According to DFT (PBE), LuBaCsCl6 (space group P312, #149) has a calculated energy band gap of 5.34 eV.
At the HSE06+D3 level, thorium nitride chloride (space group P4/nmm, #129) shows a calculated energy band gap of 3.49 eV. Measurements on it find a band gap of 3.79 eV (UV-vis diffuse reflectance).
At the hybrid DFT (HSE06) level, SnNaN (space group P63mc, #186) shows a calculated energy band gap of 1.75 eV.
At the DFT (r2SCAN) level, HfBiKS4 (space group Pmm2, #25) shows a calculated energy band gap of 1.61 eV.